r2SCAN+D3(BJ) predicts that C$_{16}$H$_{10}$ZnN$_{4}$O$_{2}$ [P-1] (-1.2% uniaxial strain parallel to [100]) (remark: doubtful) has an electron effective mass m* of 6.22 m0.

Experimentally, RbMnSb (P4/nmm) has a volume of 31.60 Å³/atom (diffraction). DFT (LDA) predicts that RbMnSb [P4/nmm] has a V/N of 28 Å³ per atom.